Computed values

NaPdO6I in P312
functional: MACE-MPA-0 (machine-learned potential)
elastic constant C44: 14.75 GPa
Poisson's ratio (Hill average): 0.245

ordered Zr0.5Ti0.5Se2, 2D form
functional: HSEsol
electron affinity: 5.3 eV

MgZrRhZn in F-43m
functional: MACE-MPA-0 (machine-learned potential)
lowest optical phonon at the zone centre (negative if imaginary): 97.16 cm⁻¹

Au2Cu4MgZn in C222
functional: OFR2
formation energy: -0.2 eV/atom

CsCrTe2 in R3m, V_Cr^0 defect, supercell size: 28 atoms
functional: MVS
net spin moment of the cell: 15 μB
largest spin moment on one atom: 3.488 μB

LaScO3 (lanthanum scandate) in P-6m2, Mg_Sc defect, site fraction 1/12
functional: HSE
computed widest gap near the Fermi level: 2.908 eV
computed gap between filled and empty levels: 0.000 eV
lab value: undoped LaScO3 (Pnma): band gap 6.0 eV (onset of optical conductivity)

Mn3SnN in Pm-3m, C_N defect, site fraction 1/7
functional: r²SCAN
remark: doubtful
substitution energy: 0.6 eV

quaternary Heusler CrFeCoGe in F-43m, (110) facet, 4.0 Å thick film
functional: BEEF-vdW
remark: doubtful
work function: 4.6 eV

SiO2 (silica) in I-42d, Fe_Si defect, 25% Fe doping
functional: optPBE-vdW
remark: doubtful: the cells may differ in a second way, such as a distortion that only some of them made, so their differences needn't come from the stated change
largest spin moment on one atom: 3.169 μB

rhombohedral barium titanate in R3m, Lu_Ti defect, site fraction 1/7
functional: r²SCAN
computed widest gap near the Fermi level: 2.901 eV
computed gap between filled and empty levels: 0.000 eV
lab value: BaTiO3 (P4mm): band gap 3.3 eV (n-type)

ordered CdSe0.4Te0.6 in Imm2
functional: HSE
computed band gap: 1.3 eV
lab value: CdSe0.4Te0.6 (alloy): band gap 1.32 eV (minimum of gap versus composition)

Rh6In3B2Sn2 in P-62m, V_Rh^0 defect, supercell size: 26 atoms
functional: MS-B86bl
density of states within about 0.4 eV of the Fermi level: 0.361 states/eV per atom

Ca2NiTe4O10Cl2 in P-1
functional: r2SCAN+rVV10
largest spin moment on one atom: 1.650 μB

SrAuCuGe2 in I-4m2
functional: mBEEF
remark: doubtful: it includes the strain energy of another functional's geometry
formation energy: -0.5 eV/atom

Sr2PdAg in Fm-3m
functional: PET-MAD-S 1.6 (machine-learned potential)
volume: 27 Å³/atom

ordered Hf0.5Ti0.5NiSi in R3m, V_Ni^0 defect (next to 3 Hf, 4 Si and 1 Ti), vs. pure elements, 24 atoms/cell
functional: SevenNet-l3i5 (machine-learned potential)
formation energy: 1.3 eV

VCo2Pt in P4/mmm, Mn_Co defect, site fraction 1/16
functional: SevenNet-l3i5 (machine-learned potential)
substitution energy: 0.1 eV

Ta5Mo2 in C2/m
functional: EAM (force field)
shear modulus (Hill average): 79.40 GPa
Young's modulus (Hill average): 211.2 GPa
Poisson's ratio (Hill average): 0.330
longitudinal speed of sound in a polycrystal: 4.558 km/s
transverse speed of sound in a polycrystal: 2.296 km/s
elastic Debye temperature: 296.5 K

HgZn2Te3 in Pm, Sb_Zn defect (site 4 of 4), site fraction 1/8
functional: HSE
computed gap between filled and empty levels: 0.000 eV

SrAg2GaS4 in I-42m, (100) facet, 10.1 Å thick film
functional: MACE-MPA-0 (machine-learned potential)
surface energy: 0.3 J/m2

PbS in P63/mmc, Sn substituting for Pb, 1 in 18
functional: MACE-MPA-0 (machine-learned potential)
substitution energy: 0.3 eV

CrSi in P4/nmm, (110) surface, 10.6 Å film
functional: DFT-LDA
remark: doubtful: it includes the strain energy of another functional's geometry
surface energy: 2.1 J/m2

MoNi2Si2 in P4/mbm, (100) surface, 10.1 Å film
functional: r²SCAN
density of states within about 0.2 eV of the Fermi level: 0.569 states/eV per atom

fluorite-type PtSn2, Zn_Pt defect, site fraction 1/8
functional: vdW-DF-C09
remark: doubtful: it includes the strain energy of another functional's geometry
substitution energy: 1.6 eV

Pd2Te3 in R-3, neutral N interstitial, 40-atom cell
functional: HSE
density of states within about 0.4 eV of the Fermi level: 0.395 states/eV per atom

NbPd5Si in Cmmm
functional: HSE12
computed band gap: 0.0 eV

Mg2CdSn3O6 in Cm, V_Cd^0 defect, vs. pure elements, 48 atoms/cell
functional: rev-vdW-DF2
remark: doubtful: it includes the strain energy of another functional's geometry
formation energy: 4.2 eV

Pd4Ag5 in I4/mmm, Cd_Ag defect (next to 6 Ag and 6 Pd), site fraction 1/15
functional: HSE
remark: doubtful
substitution energy: -1.0 eV

Cs5AuO2Se in P4/mmm, Pb_Au defect, site fraction 1/4
functional: HSE
computed widest gap near the Fermi level: 1.074 eV
computed gap between filled and empty levels: 1.074 eV
net spin moment of the cell: 1 μB
largest spin moment on one atom: 0.160 μB

PbCd2STe2 in P3m1, (11-20) surface, 9.3 Å film
functional: sX-LDA
computed smallest direct gap: 2.076 eV

Pd2Ni in I4/mmm, (001) surface, 16.3 Å film
functional: HSE
computed band gap: 0.0 eV

Pb2CN2BrCl in Cm
functional: GGA-PBEsol
volume: 22 Å³/atom